First-principles data

r2SCAN meta-GGA gives Sc6TeS4 (C2/m) a Debye temperature from elastic constants of 437.9 K.
HSE03+SOC predicts that CuBSSe (I212121) has a Debye temperature from elastic constants of 448.3 K.
MACE-MPA-0 (machine-learned potential) gives Ga3AlBAs5 (Cm) a Debye temperature from elastic constants of 322.8 K.
PET-MAD-S 1.6 (machine-learned potential) predicts that Sc2Pb3Ge (Pm) has a Debye temperature from elastic constants of 181.3 K.
MACE-MPA-0 (machine-learned potential) gives Ca2ZrSnP4 (P2/m) a Debye temperature from elastic constants of 359.4 K.
DFT (PBEsol) predicts that Hf6CN5 (Cmmm) has a Debye temperature from elastic constants of 521.7 K.
EAM (force field) gives Co8Pt3 (C2/m) a Debye temperature from elastic constants of 296.3 K.
PET-MAD-S 1.6 (machine-learned potential) gives ordered Cs0.75Rb0.25F2 (Immm) a Debye temperature from elastic constants of 188.1 K.
DFT (PBEsol) predicts that NbFe4B2 (Cmmm) has a Debye temperature from elastic constants of 744.6 K.
HSE06 hybrid DFT predicts that Sc4BiTe3 (Cmmm) has a Debye temperature from elastic constants of 261.9 K.
r2SCAN meta-GGA predicts that RuB2 (Pmmn) has a Debye temperature from elastic constants of 778.1 K. Measurements on RuB2 (Pmmn) find a Debye temperature of 720 K (orthorhombic layered, puckered boron honeycomb, calorimetric, low-temperature heat capacity).
MACE-MPA-0 (machine-learned potential) gives NiPtBi3 (P21/m) a Debye temperature from elastic constants of 148.2 K.
DFT (PBEsol) predicts that ordered MgS0.8Se0.2 (I4/mmm) has a Debye temperature from elastic constants of 522.0 K.
DFT (PBEsol) predicts that AgAl5Se8 (P-42m) has a Debye temperature from elastic constants of 239.5 K.
SevenNet-0 (machine-learned potential) predicts that Ca5NbO6 (C2/m) has a Debye temperature from elastic constants of 525.3 K.
PET-OMat-S (machine-learned potential) gives BaNi2P3 (P21/c) a Debye temperature from elastic constants of 317.4 K.